First-principles data

With DFT (PBE), we obtain for MnP-type PdGe a calculated VBM–CBM gap of 0.00 eV. Calculations on Li2TaNbO6 in R-3, rhombohedral (biaxially strained by +2.4% in the (0001) plane, cell otherwise fixed) with DFT (PBE) yield a hole eff. mass (directional harmonic avg.) of 1.974 m_e. Calculations on InP (uniaxial strain ∥ [110]: -2%) with Vashishta (force field) yield a strain-induced change in total energy of 2.693 meV per atom and a uniaxial stress (+ tensile, − compressive) of -1.704 GPa. With HSE06@PBE, we obtain for Ba2ZrSnO6 in P4/mmm (-1.2% biaxial strain in the (110) plane) a calculated VBM–CBM gap of 5.38 eV. When unstrained BaZr0.5Sn0.5O3 (alloy, Pm-3m) is measured, the band gap is 4.2 eV (UV-vis diffuse reflectance at room temperature).